Compound & Symmetry & System & Theory & Result & experimental value \\
\hline
Al3Cu3Ir2 & P3m1 & ε_biax = +0.5% in the (0001) plane & r2SCAN & volume per atom 14.4 Å3/atom & - \\
Pb2CuWO6 & Fm-3m & - & TASK & N(E) within ~0.2 eV of E_F 0.204 states/eV per atom; spin polarization around the Fermi energy -100 %; largest atomic spin magnetic moment 0.700 Bohr magnetons & - \\
FeNa6S4 & P63mc & - & r2SCAN & magnetic moment per atom 0.36 μB per atom & - \\
Sn2AlGaBa3 & Imm2 & - & HISS+SOC & volume per atom 35.3 Å3/atom & - \\
CuPtWNb & Pmm2 & P = 16 GPa & r2SCAN & calculated E_gap 0.00 eV & - \\
beta-lithium orthotantalate & C2/c & -2% [100] uniaxial strain & MACE-MPA-0 (machine-learned potential) & volume per atom 9.6 Å3/atom & unstrained Li3TaO4 (C2/c): volume = 9.39 Å³/atom (diffraction) \\
Hf3Mn2Si4 & C2/m & - & PET-OMat-S (machine-learned potential) & arithmetic mean of the Voigt and Reuss shear moduli 83.15 GPa; isotropic Young's modulus in the Voigt–Reuss–Hill (VRH) scheme 213.3 GPa; Poisson's ratio (Voigt–Reuss–Hill average) 0.282; longitudinal sound velocity v_l (polycrystalline) 5.484 km/s; transverse acoustic velocity v_T in polycrystalline form 3.020 km/s; Θ_D (elastic) 403.4 K & - \\
Zr3As4 & I-43d & - & HSEsol & calculated E_gap 0.00 eV & - \\